DFT results

[LDA] wurtzite ZnS in P63mc, +2.4% uniaxial strain along [11-20], other dimensions held (remark: without LO-TO splitting): top zone-centre optical mode = 355 cm⁻¹; vs expt.: unstrained ZnS (F-43m): highest zone-centre phonon 276.9 cm⁻¹ (inelastic neutron scattering at room temperature)